Calculations on V₂Tl₂K₂O₇ in P-3m1 with HSE06 yield a calculated smallest direct gap of 3.17 eV and a calculated band gap including spin-orbit coupling of 2.93 eV.
Calculations on LaNaGeSe₄ in P2₁ with r²SCAN yield a calculated smallest direct gap of 2.06 eV.
Calculations on I-Cu2WS4 in I-42m with r²SCAN yield a calculated smallest direct gap of 2.03 eV.
Calculations on Tl₂TeBr₆ in Fm-3m with HSE06 yield a calculated smallest direct gap of 2.63 eV. In the lab, Tl2TeBr6 (P4/mnc) shows an optical gap of 2.06 eV (optical).
With HSE06, we obtain for NbScMg₂O₆ in R3 a calculated smallest direct gap of 5.54 eV.
Calculations on BiPSe2S2 in P-1 with HSE06 yield a calculated smallest direct gap of 2.29 eV.
With HSE06, we obtain for CsGeBr2Cl in Cmcm a calculated smallest direct gap of 3.31 eV.
With HSE06, we obtain for beta-VO(PO4) in Pnma a calculated smallest direct gap of 3.48 eV and a density of 3.05 g/cm³.
Calculations on RbIBr₂ in Pnma with HSE06 yield a calculated smallest direct gap of 3.05 eV.
Calculations on GaIBr4Cl4 in P1 with HSE06 yield a calculated smallest direct gap of 2.96 eV.
Calculations on AcRbS₂ in R-3m with HSE06 yield a calculated smallest direct gap of 3.87 eV.
With HSE06, we obtain for monoclinic CuF₂ in P2₁/c a calculated smallest direct gap of 4.86 eV.
Calculations on GeP₂ in Pmc2₁ with HSE06 yield a calculated smallest direct gap of 1.93 eV.
With HSE06, we obtain for K3WO3F3 in R3 a calculated smallest direct gap of 6.23 eV and a calculated band gap including spin-orbit coupling of 6.15 eV. Experiment gives K3WO3F3 (monoclinic, Cm) a band gap of 4.3 eV (298 K). Experiment gives K3WO3F3 (phase not stated) a band gap of 4.3 eV (single crystal, inter-band transition energy).
Calculations on VBa₂N₃ in Cc with r²SCAN+rVV10 yield a calculated smallest direct gap of 2.28 eV.
With HSE06, we obtain for GaBN₂ in R-3m a calculated smallest direct gap of 4.36 eV, a density of 4.48 g/cm³ and a decomposition energy ΔEd (compound minus competing phases) of 533 meV per atom.
With HSE06, we obtain for Au₂Li₃I₅ in C222 a calculated smallest direct gap of 3.08 eV and a calculated band gap including spin-orbit coupling of 2.98 eV.
Calculations on TcTiHg₃O₃F₇ in Pc with HSE06 yield a calculated smallest direct gap of 2.31 eV.
Calculations on PbSnI4 in P2/m with HSE06 yield a calculated smallest direct gap of 2.55 eV and a calculated band gap including spin-orbit coupling of 1.98 eV.
With HSE06, we obtain for Bi₂OS₂ in P4/nmm a calculated smallest direct gap of 1.31 eV. In experiments on Bi2OS2 (P4/nmm), the band gap is 0.99 eV (tetragonal layered, CeOBiS2 type, powder, diffuse reflectance).
With HSE06, we obtain for SnMn₂SeS₃ in Amm2 a calculated smallest direct gap of 1.42 eV.
Calculations on Ca₂NBr in R-3m with HSE06 yield a calculated smallest direct gap of 3.55 eV.
With r²SCAN, we obtain for FeAgSe₂ in Pmc2₁ a calculated smallest direct gap of 0.89 eV.
Calculations on BaCs₄I₆ in C2/m with HSE06 yield a calculated smallest direct gap of 5.07 eV.
With HSE06, we obtain for ordered BiBr₁.₅Cl₁.₅ in P-3 a calculated smallest direct gap of 4.09 eV.
Calculations on CrAcS₃ in R-3c with HSE06 yield a calculated smallest direct gap of 1.53 eV.
With HSE06, we obtain for YSiB₃O₈ in P2₁2₁2₁ a calculated smallest direct gap of 7.40 eV.
Calculations on ZnBaO₂ in P3₁21 with HSE06 yield a calculated smallest direct gap of 3.99 eV, a density of 5.79 g/cm³ and a decomposition energy ΔEd (compound minus competing phases) of -16 meV per atom.
With HSE06, we obtain for α-BaSnP₂O₈ a calculated smallest direct gap of 6.16 eV. Experimentally, it has an optical gap of 3.65 eV (UV absorption edge, UV-Vis absorption).
With HSE06, we obtain for Sn₂GaHg₃F₉ in P-1 a calculated smallest direct gap of 2.63 eV.
With HSE06, we obtain for NaB2AsO6 in R-3 a calculated smallest direct gap of 6.03 eV.
With HSE06, we obtain for Cu2ZrOI4 in Immm a calculated smallest direct gap of 1.04 eV.